DFT results

## antifluorite potassium selenide
r2SCAN+D3(BJ) results
cell volume per atom: 36.8 Å^3/atom
measured: volume = 37.69 Å³/atom (diffraction)